DFT results

compound	symmetry	case	theory	remark	result	experiment
Mg2Mn5STe6	R3m	-	PET-OMat-S (machine-learned potential)	not the ground state; without LO-TO splitting	highest zone-center phonon frequency 338 cm-1	-
PtCdAg2	P4mm	-	r²SCAN+SOC	-	volume 17.2 Å³/atom	-
W	Pm-3n	-	PBEsol	without LO-TO splitting	highest zone-center phonon frequency 254 cm-1	-
Rb2CaBrClI2	Immm	-	DD-r²SCANH+SOC	-	calculated band gap 6.37 eV	-
Ba2IrCu	R3m	-	SevenNet-0 (machine-learned potential)	-	volume 36.4 Å³/atom	-
B2AsP	P-4m2	-	MGGAC	-	calculated band gap 1.70 eV	-
CuSc3N2S2	P-4m2	in the CuIn3N2S2 lattice	HISS	-	calculated band gap 1.62 eV	-
CdSrICl3	R3m	-	PBEsol	-	mean electron effective mass 0.52 m_e	-
BaIn2O4	Fd-3m	pressurized to 3 GPa	HSE06	-	calculated band gap 3.18 eV	BaIn2O4 (monoclinic, P21/c) at ambient pressure: band gap 2.8 eV (powder, diffuse reflectance)
SrZn2Y	Fm-3m	-	WC	-	density of states within about 0.2 eV of the Fermi level 0.665 states/eV per atom; mean Fermi velocity 4.533 10⁵ m/s	-
PdCo8	I4/mmm	-	optB88-vdW	-	density of states within about 0.2 eV of the Fermi level 1.133 states/eV per atom; spin polarisation near the Fermi level -74.35 %; largest spin moment on one atom 1.674 μB	-
Hf2PdCu	P4/mmm	-	r2SCAN	-	resistivity times mean free path, ρλ (in the basal plane) 10.18 10⁻¹⁶ Ω m²; resistivity times mean free path, ρλ (along c) 9.401 10⁻¹⁶ Ω m²	-